Calculated properties

Q: What does r2SCAN give for tetragonal LiCu5O8 (I-4m2)?
A: The largest atomic magnetic moment is 0.89 μB, the magnetisation μ_0M is 0.00 T and the magnitude of the spin polarisation P at the Fermi energy is 0.0 %.

Q: What does r2SCAN give for CoO2 (Pa-3)?
A: The largest atomic magnetic moment is 0.34 μB, the magnetisation μ_0M is 0.49 T, the magnitude of the spin polarisation P at the Fermi energy is 89 % and the lowest energy among non-FM spin configurations, referenced to FM is 15 meV per magnetic atom.

Q: What does r2SCAN+rVV10 give for monoclinic MoReCl7 (C2/m)?
A: The largest atomic magnetic moment is 1.64 μB, the magnetisation μ_0M is 0.00 T and the lowest energy among non-FM spin configurations, referenced to FM is -110 meV per magnetic atom.

Task: estimate the r2SCAN result for Ti2Co3IrBe2 (Pn-3m) (remark: the magnetic order is undecided).
Answer: largest atomic magnetic moment 0.74 μB, magnetisation μ_0M 0.00 T, magnitude of the spin polarisation P at the Fermi energy 0.0 % and lowest energy among non-FM spin configurations, referenced to FM -4 meV per magnetic atom

Measurements on NiAs2O6 (P-31m) find an ordered moment of 2.11 μB (for Ni).
Task: estimate the r2SCAN result for trigonal NiAs2O6 (P-31m).
Answer: largest atomic magnetic moment 1.71 μB, magnetisation μ_0M 0.00 T and lowest energy among non-FM spin configurations, referenced to FM -11 meV per magnetic atom

Q: What does PBE+U give for RbCoO2 (Pca21)?
A: The largest atomic magnetic moment is 2.56 μB, the magnetisation μ_0M is 0.00 T and the lowest energy among non-FM spin configurations, referenced to FM is -161 meV per magnetic atom.

Q: What does r2SCAN+rVV10 give for trigonal V2SI2 (P-3m1)?
A: The largest atomic magnetic moment is 2.37 μB, the magnetisation μ_0M is 0.00 T and the lowest energy among non-FM spin configurations, referenced to FM is -205.9 meV per magnetic atom.

Task: estimate the r2SCAN result for cubic MnIr3C (Pm-3m).
Answer: largest atomic magnetic moment 4.32 μB, magnetisation μ_0M 0.00 T, magnitude of the spin polarisation P at the Fermi energy 0.0 % and lowest energy among non-FM spin configurations, referenced to FM -26.5 meV per magnetic atom

Q: What does r2SCAN give for rhombohedral MnTcO3 (R-3)?
A: The largest atomic magnetic moment is 3.93 μB, the magnetisation μ_0M is 0.42 T and the lowest energy among non-FM spin configurations, referenced to FM is -73 meV per magnetic atom.

Experimentally, CuO (phase not stated) has an ordered moment of 0.68 μB (for Cu, very low temperature).
Task: estimate the PBE result for CuO (P42/m).
Answer: largest atomic magnetic moment 0.37 μB, magnetisation μ_0M 0.05 T, magnitude of the spin polarisation P at the Fermi energy 7 % and lowest energy among non-FM spin configurations, referenced to FM 9 meV per magnetic atom

Q: What does PBE give for orthorhombic LiMg2MnO4 (Cmce)?
A: The largest atomic magnetic moment is 3.21 μB, the magnetisation μ_0M is 0.00 T and the lowest energy among non-FM spin configurations, referenced to FM is 0.0 meV per magnetic atom.

Task: estimate the r2SCAN result for monoclinic LiGd2ZnAl2 (C2/m).
Answer: largest atomic magnetic moment 7.42 μB, magnetisation μ_0M 0.00 T, magnitude of the spin polarisation P at the Fermi energy 0.0 % and lowest energy among non-FM spin configurations, referenced to FM -54 meV per magnetic atom